First-principles data

compound, space group, case, experiment, method, remark, largest local spin magnetic moment μ_spin [μB]
GaTiCl₆, "R3, no. 146", "nanosheet, 2L", -, r2SCAN, -, 0.768
monoclinic CrCl₃, -, -, "CrCl3 (R-3): ordered moment = 2.86 μB (for Cr, at 5.5 K, by neutron diffraction, on a single crystal)", LDA, -, 2.633
tolbachite (CuCl₂), "C2/m, no. 12", -, "ordered moment = 0.5 μB (monoclinic layered, for Cu, 2 K, neutron powder diffraction)", PBE0, -, 0.656
ZrHfO₄, "I4₁/a, no. 88", "N_O, x_N = 12.5%", -, r2SCAN, doubtful, 0.564
AuCrO2, R-3m, "(11-20) surface, 4.6 Å film", -, PBE, -, 2.730
ZnMgO₂, "P3m1, no. 156", "N_O (next to 3 Mg and 1 Zn), biaxial ε∥ = +0.8% on (0001), 8.33% N", -, PBE, doubtful, 0.455
MnCd₂S₃(0 1 0), "Imm2, no. 44", film thickness 18.1 Å, -, PBE+U, -, 4.236
NiMgO₂, "R3̄m, no. 166", -, -, r2SCAN, -, 1.643
Cr₂MgSe₄, "Fd3̄m, no. 227", -, -, PBE, -, 3.177
Cr₂CaO₄, "Fd3̄m, no. 227", -, "Cr2CaO4 (Pnma): ordered moment = 2.88 μB (for Cr, 1.5 K, neutron powder diffraction)", r2SCAN, -, 2.909
NbTaAl₂O₈, "Pnc2, no. 30", "W_Ta, sublattice concentration 1/4", -, PBE0, "doubtful: differences from other cells or methods may come from unequal k-meshes, smearings or other settings", 0.429
FeMnTe₂(101̄0), "P3̄m1, no. 164", film thickness 7.0 Å, -, PBEsol, -, 3.387
V₂Mn₂O₇(1 1 0), "C2/m, no. 12", film thickness 15.0 Å, -, PBEsol, -, 3.790
A-type Gd₂O₃(0001), -, film thickness 5.8 Å, -, LDA+U, -, 6.861
VTi₂Hf₂N₅, "Imm2, no. 44", -, -, r2SCAN, doubtful, 1.460
ferroelectric TaLiO₃, -, "Ta_Li⁰, 40 atoms/cell", -, PBEsol, doubtful, 0.677
MnK₂Te₂, "Ibam, no. 72", -, -, BLYP, -, 4.218
MnS, R-3m, -, "MnS (α, Fm-3m): ordered moment = 5 μB (for Mn, 4.2 K)", r2SCAN+rVV10, -, 4.301
C15b Ni₅Zr, -, -, -, PBE, -, 0.279
double perovskite ReCoSr₂O₆, -, -, -, PBE, not the ground state, 2.343
Ti₃HfO₈, "Immm, no. 71", "substitutional vanadium impurity at the titanium site (site 1 of 2), sublattice concentration 1/9", -, PBEsol, "doubtful: the run may have ended in a false, metastable or unconverged electronic or spin state", 0.669
GeCr₂SiSe₆, "R3, no. 146", -, -, LDA, -, 2.818
GeHf₂O₆, "C222, no. 21", "N_O (next to 2 Hf), x_N = 16.7%", -, PBE, doubtful, 0.530
ZnMnCdTe₃, "Imm2, no. 44", -, -, PW91+U, -, 4.509